{"formula": "cinnabar (mercury sulfide)", "sg": "P3₂21", "case": "Nb incorporated on the Hg sublattice (Nb_Hg), 1/12 substitution", "xc": "DFT-LDA", "remark": "doubtful: it includes the strain energy of another functional's geometry", "substitutional energy [eV]": -0.16}
{"formula": "(110) Nb1 O4 V1 surface", "sg": "C2/m", "case": "slab thickness = 7.3 Å", "xc": "HSE06 hybrid DFT", "theoretical bandgap energy [eV]": 2.73}
{"formula": "Mo2P3As", "sg": "Cm", "case": "(010) surface, 4.7 Å film", "xc": "DFT (PBEsol)", "WF [eV]": 4.38}
{"formula": "Cr1 Mn1 V2", "sg": "P4/mmm", "case": "Zn incorporated on the Mn sublattice (Zn_Mn), 1/8 substitution", "xc": "r2SCAN meta-GGA", "density of states N(E) averaged over approximately E_F ± 0.4 eV [states/eV per atom]": 0.683}
{"formula": "(101) Mo1 Rh3 Zn2 surface", "sg": "P4/mmm", "case": "slab thickness = 10.9 Å", "xc": "WC", "theoretical bandgap energy [eV]": 0.00}
{"formula": "Cd4Zn4Se7Te", "sg": "Pm", "case": "neutral Se vacancy (site 5 of 7), 32-atom cell", "xc": "HISS", "theoretical widest gap in the density of states around E_F [eV]": 1.846, "theoretical highest occupied to lowest unoccupied eigenvalue gap [eV]": 1.846}
{"formula": "(110) F6 Fr2 Lu1 Rb1 surface", "sg": "Fm3̄m", "case": "slab thickness = 10.2 Å", "xc": "r2SCAN meta-GGA", "ionization potential [eV]": 6.51}
{"formula": "(112̄0) Bi1 Ca1 I6 K1 surface", "sg": "P312", "case": "slab thickness = 11.8 Å", "xc": "HSE12s", "electron affinity (EA) [eV]": 4.17}
{"formula": "(001) C4 Nb2 Ti3 surface", "sg": "C2/m", "case": "slab thickness = 6.5 Å", "xc": "DFT-LDA", "density of states N(E) averaged over approximately E_F ± 0.2 eV [states/eV per atom]": 0.803}
{"formula": "(112̄0) Al3 In1 P2 Sb2 surface", "sg": "P3m1", "case": "slab thickness = 4.2 Å", "xc": "HISS+SOC", "theoretical E_g^dir [eV]": 2.676}
{"formula": "Al3 Ga1 Mn4 Nb4 Ni4", "sg": "P4̄3m", "xc": "r2SCAN-L", "density of states N(E) averaged over approximately E_F ± 0.4 eV [states/eV per atom]": 0.796}
{"formula": "Cu4Zn2Sn2SeS3Te4", "sg": "Cm", "xc": "PET-OMat-S (machine-learned potential)", "V/N [Å^3/atom]": 25.1}
{"formula": "Ga1 Hf2 N1", "sg": "R3m", "xc": "vdW-DF3-opt1", "density of states N(E) averaged over approximately E_F ± 0.2 eV [states/eV per atom]": 0.361, "⟨v_F⟩ [10⁵ m/s]": 4.954}
{"formula": "Al1 Mo1 Nb1 V1", "sg": "Ama2", "xc": "PET-OMAD-S (machine-learned potential)", "formation enthalpy [eV/atom]": -0.16}
{"formula": "(110) Hf1 N1 Zr4 surface", "sg": "P1̄", "case": "slab thickness = 11.1 Å", "xc": "HSE03", "density of states N(E) averaged over approximately E_F ± 0.2 eV [states/eV per atom]": 0.735}
{"formula": "Co9 Nb1 Ta1 W1", "sg": "C2", "case": "Ti incorporated on the Nb sublattice (Ti_Nb), 1/4 substitution", "xc": "DFT (PBEsol)", "remark": "doubtful: it relaxed to a cell whose proportions differ from the given one's by over 8%", "density of states N(E) averaged over approximately E_F ± 0.4 eV [states/eV per atom]": 0.961}
{"formula": "(001) Sn2 Sr5 surface", "sg": "C2/c", "case": "slab thickness = 12.6 Å", "xc": "vdW-DF-C09", "WF [eV]": 2.17}
{"formula": "Au1 Ge5 Y8", "sg": "I4̄", "case": "neutral antisite Au on the Ge sublattice (Au_Ge) (site 1 of 2), 28-atom supercell, referenced to the pure elements", "xc": "HSE06 hybrid DFT", "remark": "doubtful: it includes the strain energy of another functional's geometry", "E_form [eV]": 1.20}
{"formula": "scandium aluminate", "sg": "P2₁/m", "xc": "HSE06 hybrid DFT", "V/N [Å^3/atom]": 11.8, "lab value": "ScAlO3 (Pnma): volume = 9.30 Å³/atom (293 K, diffraction)"}
{"formula": "HfTiSi2O8", "sg": "Immm", "case": "(001) surface, 9.6 Å film", "xc": "HSE06 hybrid DFT", "theoretical bandgap energy [eV]": 2.48}
{"formula": "(100) Al2 In1 N1 P2 surface", "sg": "I4̄m2", "case": "slab thickness = 9.4 Å", "xc": "r2SCAN+SOC", "ionization potential [eV]": 4.95}
{"formula": "Al9 Cu1 Ni1 Pt4", "sg": "P1", "case": "neutral vacancy on the Pt sublattice (V_Pt) (site 4 of 4), 45-atom supercell, referenced to the pure elements", "xc": "PET-OMat-S (machine-learned potential)", "E_form [eV]": 3.60}
{"formula": "ordered CoGe₀.₃₇₅Si₀.₆₂₅", "sg": "R3", "case": "neutral B interstitial defect (Bᵢ), 64-atom supercell, referenced to the pure elements", "xc": "WC", "remark": "doubtful: it includes the strain energy of another functional's geometry", "E_form [eV]": 2.63}
{"formula": "Mg1 O6 Si2 Sn1", "sg": "R3", "case": "nanosheet, 2 monolayers", "xc": "HSE06+D3", "average nearest-neighbor distance [Å]": 1.823, "out-of-plane distance between the outermost atoms [Å]": 10.45, "average spacing between neighboring layers [Å]": 6.859}